Simulation summary

Formula & Space group & System & expt. & Theory & Remark & Result \\
\hline
magnesium silicon arsenide & Pna21 & - & - & PBEsol & - & conduction-band effective mass 0.37 m_0 \\
La2ScAlO6 & I4/m & - & - & PBEsol & - & hole effective mass (harmonic mean over directions) 0.959 m_0 \\
lanthanum zinc titanate & R-3 & -3% (0001) biaxial strain & - & PBEsol & - & strain perpendicular to the (0001) plane 2.735 % \\
Mg4Zn3O7 & R3m & +1% biaxial strain in the (0001) plane, other dimensions held & - & mBJ & - & calculated energy band gap 4.1 eV \\
Lu2AsPO8 & I-4m2 & - & - & PBEsol & - & lattice parameter a 6.843 Å; length of lattice vector c 6.054 Å; mass density 6.840 g/cm^3; mean nearest-neighbour (NN) spacing 1.727 Å; minimum first-shell coordination distance d_min of Lu 2.181 Å; d_max from Lu to its first coordination shell 2.374 Å \\
brownmillerite Sr2In2O5 & Ima2 & -3% uniaxial strain along [001] & - & WC & - & calculated energy band gap 0.9 eV \\
ordered MgS0.5Te0.5 & P4/mmm & pressurized to 8 GPa & - & r2SCAN & - & average volume per atom 20 Å³/atom \\
Cd2SnGeO6 & R3 & - & - & HSE06@PBE & - & calculated lowest direct bandgap 3.157 eV \\
NbMoO4 & C2/m & - & - & r2SCAN & - & average volume per atom 11 Å³/atom \\
In4PAsSb2 & Cm & +1% (001) biaxial strain & - & PBEsol & doubtful & density of states N(E) averaged over approximately E_F ± 0.2 eV 0.038 states/eV per atom \\
InBNSb & P3m1 & - & - & PBEsol & - & minimum optical phonon frequency ω_min at the Γ point (imaginary modes negative) 63.17 cm-1 \\
antimony trifluoride & Fm-3m & - & SbF3 (Ama2): volume = 16.76 Å³/atom (diffraction) & r2SCAN & - & average volume per atom 11 Å³/atom \\